{"compound": "NaAlGa", "space_group": "P4/nmm", "method": "DFT (PBEsol)", "c-axis resistivity–mean free path product [10⁻¹⁶ Ω m²]": 26.79}
{"compound": "tetragonal LaC₂", "space_group": "I4/mmm", "system": "+2% axial strain along [110] at fixed cross-section", "method": "DFT (PBEsol)", "DOS within ~0.2 eV of EF [states/eV per atom]": 0.338, "average band velocity magnitude at EF [10⁵ m/s]": 7.268, "direction-averaged Drude plasma frequency [eV]": 5.708, "ρ0λ averaged over transport directions [10⁻¹⁶ Ω m²]": 12.39, "strain energy [meV/atom]": 3.462, "tension-positive uniaxial stress [GPa]": 3.246}
{"compound": "Be", "space_group": "P6₃/mmc", "method": "DFT (PBE)", "DOS within ~0.2 eV of EF [states/eV per atom]": 0.060, "G_VRH [GPa]": 157.2, "E_VRH [GPa]": 332.2, "elastic constant C11 [GPa]": 316.1, "elastic constant C12 [GPa]": 31.99, "elastic constant C13 [GPa]": 13.16, "expt.": "shear modulus = 140 GPa (293 K), Young's modulus = 300 GPa (bulk), C11 = 298.2 GPa (hexagonal), C12 = 26.7 GPa (hcp, single crystal), C13 = 14 GPa (single crystal, 298 K, adiabatic)"}
{"compound": "ordered In₀.₅Al₀.₅N", "space_group": "R3m", "method": "PET-OMAD-S (machine-learned potential)", "G_VRH [GPa]": 71.84, "E_VRH [GPa]": 187.2, "elastic constant C11 [GPa]": 265.8, "elastic constant C12 [GPa]": 101.9, "elastic constant C13 [GPa]": 90.06, "elastic constant C33 [GPa]": 335.9}
{"compound": "VAs", "space_group": "P6₃/mmc", "method": "PET-OMAD-S (machine-learned potential)", "remark": "without LO-TO splitting", "ω_max(Γ) [1/cm]": 319}
{"compound": "GaAl₂As₃", "space_group": "I-4m2", "method": "DFT (PBEsol)", "K0 [GPa]": 71}
{"compound": "cubic VFeSb", "method": "DFT-LDA", "atomic volume [Å³/atom]": 15.3}
{"compound": "NaInSe2", "space_group": "R-3m", "system": "+2.4% biaxial strain in the (0001) plane", "method": "DFT (PBEsol)", "unit cell dimension a [Å]": 4.064, "unit-cell parameter c [Å]": 20.48, "mass per unit volume [g/cm3]": 5.028, "average nearest-neighbour interatomic distance [Å]": 2.847, "smallest first-neighbour distance of indium [Å]": 2.788, "distance from indium to the furthest atom in its first coordination sphere [Å]": 2.788, "expt.": "unstrained NaInSe2 (CsCl2I type, R-3m): a = 3.972, c = 20.89 Å"}
{"compound": "fluorite-type BaCl₂", "method": "DFT (PBEsol)", "G_VRH [GPa]": 13.03, "E_VRH [GPa]": 34.65, "elastic constant C11 [GPa]": 56.49, "elastic constant C12 [GPa]": 22.67, "elastic constant C44 [GPa]": 10.93}
{"compound": "TiAgCu₂", "space_group": "I-4m2", "method": "EAM (force field)", "remark": "doubtful: it relaxed to a cell whose proportions differ from the given one's by over 8%; without LO-TO splitting", "ω_max(Γ) [1/cm]": 256}
{"compound": "TaC₂", "space_group": "P6/mmm", "method": "PET-OMAD-S (machine-learned potential)", "atomic volume [Å³/atom]": 8.8}
{"compound": "CaAl₂S₄", "space_group": "I-4", "method": "r2SCAN meta-GGA", "electron band mass [m₀]": 0.93}
{"compound": "ordered CuIn₀.₅Ga₀.₅Te₂", "space_group": "I-4", "method": "DFT (PBEsol)", "remark": "doubtful: differences from other cells or methods may come from unequal k-meshes, smearings or other settings", "mean coefficient of linear thermal expansion at T = 300 K [ppm/°C]": 7.514, "mode-averaged Grüneisen parameter at T = 300 K": 0.849}
{"compound": "ZnTe", "space_group": "R3m", "method": "PET-OMAD-S (machine-learned potential)", "atomic volume [Å³/atom]": 28.0, "expt.": "ZnTe (F-43m): volume = 28.08 Å³/atom (diffraction)"}
{"compound": "bcc Rb", "method": "DFT-LDA", "elastic constant C44 [GPa]": 2.42, "VRH Poisson's ratio": 0.380, "expt.": "C44 = 1.71 GPa (cubic, single crystal, 170 K), Poisson's ratio = 0.29 (bcc)"}
{"compound": "AlPSe₄", "space_group": "I-4", "method": "vdW-DF-C09", "lowest Γ-point phonon frequency excluding acoustic modes (imaginary reported as negative) [1/cm]": 64.10}
{"compound": "Li3Sb", "space_group": "Fm-3m", "system": "+0.8% uniaxial strain along [110]", "method": "MACE-MPA-0 (machine-learned potential)", "atomic volume [Å³/atom]": 17.7, "expt.": "unstrained Li3Sb (Fm-3m): volume = 17.75 Å³/atom (diffraction)"}
{"compound": "rock-salt CsF", "space_group": "Fm-3m", "system": "at 2 GPa", "method": "DFT (PBEsol)", "atomic volume [Å³/atom]": 24.8, "expt.": "CsF (Fm-3m) at ambient pressure: volume = 27.11 Å³/atom (diffraction)"}
{"compound": "Ca₂Si", "space_group": "Fm-3m", "method": "HSE06@PBE", "theoretical energy band gap [eV]": 1.07, "expt.": "Ca2Si (Pnma): band gap = 0.9 eV (298 K)"}
{"compound": "Ir", "system": "5 GPa", "method": "DFT (PBE)", "atomic volume [Å³/atom]": 14.3, "expt.": "Ir (Fm-3m) at ambient pressure: volume = 14.15 Å³/atom (diffraction)"}
{"compound": "LuVS₄", "space_group": "I4₁/amd", "method": "PET-OMAD-S+D3(BJ) (machine-learned potential)", "atomic volume [Å³/atom]": 21.6}
{"compound": "InAlP2", "space_group": "P3m1", "system": "-3% biaxial strain in the (0001) plane", "method": "GW (G0W0 from PBE)", "theoretical direct gap Eg,dir [eV]": 2.271, "expt.": "Al0.5In0.5P (alloy, F-43m): smallest direct gap = 2.61 eV (film, 6e+17 carriers per cm³, p-type cladding layer in laser structure, photoreflectance)"}
{"compound": "ordered Sc₀.₅In₀.₅N", "space_group": "P4/mmm", "method": "r2SCAN meta-GGA", "atomic volume [Å³/atom]": 12.1}
{"compound": "HfNiSi", "space_group": "F-43m", "method": "DFT (PBE)", "remark": "without LO-TO splitting", "ω_max(Γ) [1/cm]": 297}